Computed values

PBE gives rutile O2Sn (P42/mnm, no. 136) an enthalpy of formation of -1.61 eV atom⁻¹. Experiment gives O2Sn (P42/mnm) a formation enthalpy of -580.9 kJ/mol (298 K, Barin thermochemical tables).
rVV10 gives cubic BaO3Ti (Pm-3m, no. 221) an enthalpy of formation of -3.35 eV atom⁻¹. Experimentally, BaO3Ti (P4mm) has a formation enthalpy of -1660 kJ/mol (298 K, Barin's thermochemical tables).
B3LYP predicts that LaVO4 (P21/c) has an enthalpy of formation of -3.33 eV atom⁻¹.
rev-vdW-DF2 predicts that palmierite-type Ba3O8V2 has an enthalpy of formation of -3.07 eV atom⁻¹.
PBE+D3 predicts that monazite-type CrO4Sr has an enthalpy of formation of -2.45 eV atom⁻¹. In the lab, it shows a formation enthalpy of -1435 kJ/mol (monoclinic).
vdW-DF2 predicts that tetragonal SeTl has an enthalpy of formation of -0.29 eV atom⁻¹. When it is measured, the formation enthalpy is -61.1 kJ/mol (tetragonal, 298 K).
AM05 gives B2 BrTl an enthalpy of formation of -0.77 eV atom⁻¹. In the lab, BrTl (Pm-3m) shows a formation enthalpy of -41.4 kcal/mol (single crystal, 298 K).
RPBE predicts that O21Pb4Se6V2 (Fdd2, no. 43) (remark: it relaxed far from the starting structure) has an enthalpy of formation of -1.15 eV atom⁻¹.
PBE+D3 gives antifluorite Mg2Sn an enthalpy of formation of -0.18 eV atom⁻¹. Experimentally, it has a formation enthalpy of -76.57 kJ/mol, or -0.2645 eV/atom (antifluorite, 300 K).
revTPSS gives O3Pb2 (P21/c, no. 14) an enthalpy of formation of -0.96 eV atom⁻¹. As measured, it has a formation enthalpy of -491.7 kJ/mol, or -1.019 eV/atom (298 K).
BEEF-vdW gives spinel MoNa2O4 an enthalpy of formation of -2.13 eV atom⁻¹. Experiment gives it a formation enthalpy of -364 kcal/mol (298 K).
vdW-DF3-opt2 predicts that hexagonal NbSi2 has an enthalpy of formation of -0.55 eV atom⁻¹. When it is measured, the formation enthalpy is -138.1 kJ/mol (hexagonal, 298 K).
revTPSS gives β-BeI2 (remark: it relaxed far from the starting structure) an enthalpy of formation of -0.58 eV atom⁻¹. When BeI2 (phase not stated) is measured, the formation enthalpy is -188.7 kJ/mol (298 K).
PBE predicts that Magnéli phase O7Ti4 has an enthalpy of formation of -2.97 eV atom⁻¹. Experimentally, O7Ti4 (P-1) has a formation enthalpy of -3389.6 kJ/mol (298 K).
r2SCAN predicts that cubic vacancy-ordered double perovskite I6Rb2Te has an enthalpy of formation of -0.89 eV atom⁻¹.
HSE06+D3 gives Ag8Se6Sn (Pmn21, no. 31) (remark: it relaxed far from the starting structure) an enthalpy of formation of -0.20 eV atom⁻¹. In experiments on Ag8Se6Sn (Pmn21), the formation enthalpy is -320 kJ/mol (from the EMF of concentration cells).
optB88-vdW gives 1T-Se2V an enthalpy of formation of -0.72 eV atom⁻¹.
LAK predicts that RbBiGeS4 (P21/c) has an enthalpy of formation of -0.76 eV atom⁻¹.
vdW-DF2 predicts that AlCu2Mn Heusler alloy has an enthalpy of formation of -0.11 eV atom⁻¹.
rev-vdW-DF2 gives A15 Mo3Al (Pm-3n) an enthalpy of formation of -0.23 eV atom⁻¹.
LDA predicts that La3CuGeSe7 (P63) has an enthalpy of formation of -1.42 eV atom⁻¹.
r²SCAN0 predicts that BiErO9W2 (Pnma, no. 62) has an enthalpy of formation of -2.46 eV atom⁻¹.
PBEsol predicts that D022 Al3Nb has an enthalpy of formation of -0.42 eV atom⁻¹.
B3LYP gives Ruddlesden-Popper Ba3S7Zr2 (P42/mnm, no. 136) an enthalpy of formation of -2.17 eV atom⁻¹.